DFT results

When TlSe-type TlInTe<sub>2</sub> is calculated with vdW-DF-cx, the longitudinal elastic wave velocity is 2.57 km s⁻¹, the transverse acoustic velocity is 1.48 km s⁻¹ and the Debye temperature (Θ<sub>D</sub>) is 154 K. As measured, it has a Debye temperature of 148 K (TlSe type).
We ran revTPSS on CsTmCdTe<sub>3</sub> (Cmcm) and found that its cell length a is 4.454 Å, its unit-cell parameter b is 17.200 Å and its unit-cell edge length c is 11.640 Å. When CsTmCdTe3 (Cmcm) is measured, a = 4.457, b = 16.824, c = 11.696 Å (293 K, diffraction, on the paper's own axes).
When Dy-211 (BaDy<sub>2</sub>CuO<sub>5</sub>) is calculated with DFT (PBE), the ΔH<sub>f</sub> is -2.69 eV per atom.
We ran r²SCAN with independent particles and HSE06's gap, at long wavelengths on oldhamite (CaS) (on the r2SCAN structure) and found that its RI is 2.12 and its optical anisotropy Δn is 0.000.